{"formula": "Zn2MgS3", "sg": "P3m1, No. 156", "case": "biaxially strained by +1% in the (0001) plane", "xc": "PET-OMAD-S+D3(BJ) (machine-learned potential)", "E_strained − E_unstrained [meV atom⁻¹]": 1.649, "average in-plane stress (σxx + σyy)/2 (tensile > 0) [GPa]": 1.322}
{"formula": "BiSb3Se3Te3", "case": "sheet, +3% uniaxial strain in its plane, at right angles to a shortest lattice vector", "xc": "MACE-MPA-0+D3(BJ) (machine-learned potential)", "E_strained − E_unstrained [meV atom⁻¹]": 3.520, "uniaxial stress (tension positive) [N/m]": 1.225}
{"formula": "Li4AsH", "sg": "I41/a, No. 88", "xc": "GGA-PBEsol", "static dielectric constant": 25.2}
{"formula": "rock-salt ScN", "sg": "Fm-3m, No. 225", "case": "+3% uniaxial deformation along [001]", "xc": "AM05", "atomic volume [Å^3/atom]": 11.4, "lab value": "unstrained ScN (Fm-3m): volume = 10.94 Å³/atom (diffraction)"}
{"formula": "SnVSe4", "case": "freestanding sheet", "xc": "GGA-PBEsol", "computed bandgap [eV]": 0.00}
{"formula": "AlInPAs", "sg": "Pmm2, No. 25", "case": "biaxially strained by -1.5% in the (001) plane", "xc": "GGA-PBE", "maximum first-shell As–neighbour separation r_max [Å]": 2.620, "out-of-plane strain ε⊥ for the (001) orientation [%]": 1.524}
{"formula": "PbSnSe2", "sg": "R-3m", "xc": "r²SCAN+rVV10", "atomic volume [Å^3/atom]": 27.9}
{"formula": "rutile MnO2", "xc": "GGA-PBEsol", "a-axis length [Å]": 4.389, "c [Å]": 2.846, "density [g/cm³]": 5.267, "mean nearest-neighbor separation [Å]": 1.874, "lab value": "a = 4.388, c = 2.865 Å (pyrolusite, 298 K, X-ray diffraction), density = 5.03 g/cm³ (β)"}